Computed values

1. LuIrAl (#189): DFT (r2SCAN) (remark: without LO-TO splitting) highest phonon wavenumber at q = 0 (without LO–TO splitting) 334 cm^-1
2. BaSrGa2Cl10 (Imm2): DFT-PBEsol cell volume per atom 25.5 Å³ per atom
3. LiUO3 (#167): SevenNet-l3i5 (machine-learned potential) lowest zone-center optical phonon frequency (negative if imaginary) -113.5 cm^-1
4. Cu3Bi (#194): DFT (r2SCAN) near-Fermi-level density of states (DOS, window half-width ≈ 0.2 eV) 0.289 states/eV per atom
5. Nb2P (#62): DFT-PBEsol computed band-gap energy 0.00 eV
6. C6H8N2O2 (P21/c), +1.2% biaxial strain in the (001) plane: r2SCAN+D3(BJ) a 4.006 Å, b lattice parameter 8.997 Å, unit cell dimension c 8.723 Å, density 1.513 g/cm^3, mean NN distance 1.163 Å, shortest N nearest-neighbour distance 1.286 Å; vs measured: C6H8N2O2 (P21/c): a = 3.997, b = 8.918, c = 8.925 Å (single crystal, 173 K, single-crystal X-ray diffraction, on the paper's own axes)
7. LaMnSbO6 (P312), at 9 GPa: LMBJ net magnetization 0.33 μB per atom
8. C2GeSi (R3m): DFT-PBEsol near-Fermi-level density of states (DOS, window half-width ≈ 0.2 eV) 0.233 states/eV per atom
9. Y2Ir6B (#225), under biaxial strain of +2% in the (001) plane, other dimensions fixed: hybrid DFT (HSE06) computed band-gap energy 0.00 eV
10. Ba6Bi3Se2 (I4/mmm): MACE-MPA-0 (machine-learned potential) lowest zone-center optical phonon frequency (negative if imaginary) -30.71 cm^-1
11. PtAu (#221): r2SCAN+SOC near-Fermi-level density of states (DOS, window half-width ≈ 0.2 eV) 0.684 states/eV per atom
12. ZrNb2Si2C5 (#156), ordering with P3m1 symmetry, 10% of pairs unlike: hybrid DFT (HSE06) computed band-gap energy 0.00 eV
13. PtTeSe4 (#12): r2SCAN+rVV10 (remark: without LO-TO splitting) highest phonon wavenumber at q = 0 (without LO–TO splitting) 223 cm^-1
14. Sr2Rh2GeSi (P4mm), -1% biaxial strain in the (001) plane: DFT-PBEsol cell volume per atom 23.5 Å³ per atom
15. Sc2W2BC2 (#1), biaxially strained by -1.6% in the (001) plane: SevenNet-l3i5 (machine-learned potential) E_strain 7.370 meV atom⁻¹, average in-plane stress (tensile positive) -5.602 GPa
16. C2H6N10O2 (#2), biaxially strained by +2% in the (001) plane: HSE06+D3 cell volume per atom 9.3 Å³ per atom; vs measured: unstrained C2H6N10O2 (P-1): volume 8.73 Å³/atom (153 K, diffraction)